Computed values

formula, space group, case, measured, theory, result
rhombohedral In₇As₆Sb, R3m, -, -, GFN1-xTB (tight binding), volume 29.0 Å³/atom
rhombohedral GeSi₆C₇, R3m, cell parameters taken from SnSi₆C₇, -, GFN1-xTB (tight binding), hole mass (harmonic mean over directions) 0.952 m_e
trigonal VSnSe₄, P-3m1, -, -, PBE, magnetic moment 0.19 μB/atom
monoclinic PtPdF₈, C2, +0.5% uniaxial deformation along [100], -, PBE, volume 13.7 Å³/atom
η-AuSn₄, Ccce, -, AuSn4 (Aea2): volume 24.84 Å³/atom (diffraction), r2SCAN, volume 25.5 Å³/atom
tetragonal calcium fluoride, P4/mmm, -, -, PBE+D3(BJ), energy relative to the Pnma structure 237.8 meV/atom
hexagonal Ti₃Bi, P6₃/mmc, -, -, PET-OMat-S (machine-learned potential), volume 18.9 Å³/atom
orthorhombic ZrAlB₄, Pmmm, -, -, PBE, volume 9.4 Å³/atom